According to MACE-MPA-0 (machine-learned potential), Ti2CAs [R-3m] has an elastic stiffness c44 of 94.31 GPa, a Voigt-Reuss-Hill Poisson ratio ν_VRH of 0.291, a polycrystalline longitudinal elastic wave velocity vl of 6.915 km/s, a S-wave velocity of the polycrystalline material of 3.756 km/s and a θD^el of 526.8 K.
According to PBEsol, niningerite (MgS) (under an applied pressure of 15 GPa) has an elastic stiffness c44 of 62.15 GPa, a Voigt-Reuss-Hill Poisson ratio ν_VRH of 0.258, a polycrystalline longitudinal elastic wave velocity vl of 8.817 km/s, a S-wave velocity of the polycrystalline material of 5.035 km/s and a θD^el of 674.6 K.
At the PBEsol level, Cu3Au-type Pt3Sc shows an elastic stiffness c44 of 134.3 GPa, a Voigt-Reuss-Hill Poisson ratio ν_VRH of 0.294, a polycrystalline longitudinal elastic wave velocity vl of 4.695 km/s, a S-wave velocity of the polycrystalline material of 2.537 km/s and a θD^el of 338.6 K.
According to PBE, body-centered cubic Li (under an applied pressure of 2 GPa) has an elastic stiffness c44 of 12.20 GPa and a Voigt-Reuss-Hill Poisson ratio ν_VRH of 0.396. Experimentally, Li (Im-3m) at ambient pressure has a C44 of 9.6 GPa (single crystal) and a Poisson's ratio of 0.3734 (298 K, quasi-isotropic).
At the PBEsol level, cubic antiperovskite Ca3NSb shows an elastic stiffness c44 of 52.64 GPa, a Voigt-Reuss-Hill Poisson ratio ν_VRH of 0.167, a polycrystalline longitudinal elastic wave velocity vl of 5.902 km/s, a S-wave velocity of the polycrystalline material of 3.731 km/s and a θD^el of 435.1 K.
According to PET-OMAD-S (machine-learned potential), stishovite (SiO2) [P4_2/mnm] has an elastic stiffness c44 of 236.2 GPa, a Voigt-Reuss-Hill Poisson ratio ν_VRH of 0.208, a polycrystalline longitudinal elastic wave velocity vl of 11.43 km/s, a S-wave velocity of the polycrystalline material of 6.936 km/s and a θD^el of 1147 K. When it is measured, the C44 is 252 GPa (stishovite (rutile structure), 298 K), the Poisson's ratio is 0.217 (stishovite, 298 K, isotropic aggregate average from single-crystal elastic constants), the longitudinal speed of sound is 11.9 km/s (stishovite), the transverse speed of sound is 6.898 km/s (stishovite, 298 K, ultrasonic pulse) and the Debye temperature is 1217 K (stishovite, from elastic constants, from room-temperature mean sound velocity).
At the vdW-DF2 level, L12 Ir3Nb shows an elastic stiffness c44 of 192.9 GPa, a Voigt-Reuss-Hill Poisson ratio ν_VRH of 0.240, a polycrystalline longitudinal elastic wave velocity vl of 5.226 km/s, a S-wave velocity of the polycrystalline material of 3.056 km/s and a θD^el of 399.1 K.
According to BLYP, CaGeN2 [R-3m] (remark: doubtful: the cell is unstable against strain in DFT) has an elastic stiffness c44 of 6.39 GPa and a Voigt-Reuss-Hill Poisson ratio ν_VRH of 0.357.
According to LDA, zincblende InP [F-43m] has an elastic stiffness c44 of 45.60 GPa, a Voigt-Reuss-Hill Poisson ratio ν_VRH of 0.294, an empirical-model Hv of 5.121 GPa, a polycrystalline longitudinal elastic wave velocity vl of 4.882 km/s, a S-wave velocity of the polycrystalline material of 2.637 km/s and a θD^el of 300.4 K. In the lab, InP (F-43m) shows a C44 of 46 GPa (single crystal, 298 K), a Poisson's ratio of 0.369 (zincblende, 300 K, stress and strain within {111} plane; derived from measured elastic constants, ultrasonic wave velocity), a microindentation hardness of 540 kgf/mm², a longitudinal speed of sound of 5.16 km/s, a transverse speed of sound of 3.103 km/s (zincblende, 300 K, one of two shear modes) and a Debye temperature of 425 K (quoted as acoustic-phonon Debye temperature, approximate).
According to PBE, rocksalt RbCl [Fm-3m] has an elastic stiffness c44 of 5.22 GPa, a Voigt-Reuss-Hill Poisson ratio ν_VRH of 0.272, a polycrystalline longitudinal elastic wave velocity vl of 3.024 km/s, a S-wave velocity of the polycrystalline material of 1.693 km/s and a θD^el of 167.4 K. As measured, it has a C44 of 4.68 GPa, a Poisson's ratio of 0.29 (cubic, 293 K, polycrystalline average calculated from single-crystal elastic data), a longitudinal speed of sound of 3.08 km/s (at 298 K), a transverse speed of sound of 1.653 km/s (rock salt, 300 K, Hill average of single-crystal elastic constants, ultrasonic pulse) and a Debye temperature of 165 K (calorimetric, limit T to 0 K).
At the r2SCAN level, TaNbN2 [P-6m2] shows an elastic stiffness c44 of 238.1 GPa, a Voigt-Reuss-Hill Poisson ratio ν_VRH of 0.213, a polycrystalline longitudinal elastic wave velocity vl of 7.608 km/s, a S-wave velocity of the polycrystalline material of 4.592 km/s and a θD^el of 683.3 K.
At the PET-OMAD-S (machine-learned potential) level, defect chalcopyrite Al2ZnSe4 shows an elastic stiffness c44 of 37.47 GPa, a Voigt-Reuss-Hill Poisson ratio ν_VRH of 0.233, a polycrystalline longitudinal elastic wave velocity vl of 4.185 km/s, a S-wave velocity of the polycrystalline material of 2.469 km/s and a θD^el of 284.2 K.
According to PET-OMAD-S (machine-learned potential), CuAu-ordered In0.5Ga0.5P has an elastic stiffness c44 of 44.93 GPa, a Voigt-Reuss-Hill Poisson ratio ν_VRH of 0.291, an empirical-model Hv of 5.173 GPa, a polycrystalline longitudinal elastic wave velocity vl of 5.079 km/s, a S-wave velocity of the polycrystalline material of 2.755 km/s and a θD^el of 323.4 K.
According to PBEsol, MoB2 [P6/mmm] (on the lattice of VB2) has an elastic stiffness c44 of 283.6 GPa, an intraband plasma frequency ωp (isotropic average) of 9.228 eV, a free-carrier plasma energy in the ab plane of 8.754 eV, a c-axis unscreened plasma energy of 10.11 eV, a bulk resistivity × MFP, directional mean of 4.817 10⁻¹⁶ Ω m² and an in-plane ρ0 × λ (⊥ c) of 5.262 10⁻¹⁶ Ω m².
At the PBEsol level, hexagonal InN ((0001) in-plane biaxial strain of +1.5%) shows an elastic stiffness c44 of 50.75 GPa, a total energy per atom referenced to zero strain of 4.942 meV/atom, a mean in-plane stress (negative in compression) of 3.622 GPa, a Voigt-Reuss-Hill Poisson ratio ν_VRH of 0.309, a polycrystalline longitudinal elastic wave velocity vl of 5.373 km/s and a S-wave velocity of the polycrystalline material of 2.822 km/s. In the lab, InN (P63mc) shows a C44 of 55 GPa (film, grazing-incidence inelastic x-ray scattering).
According to PET-OMAD-S (machine-learned potential), ordered Sn0.5Si0.5O2 [I-4] has an elastic stiffness c44 of 21.03 GPa, a Voigt-Reuss-Hill Poisson ratio ν_VRH of 0.179, a polycrystalline longitudinal elastic wave velocity vl of 3.534 km/s, a S-wave velocity of the polycrystalline material of 2.209 km/s and a θD^el of 277.3 K.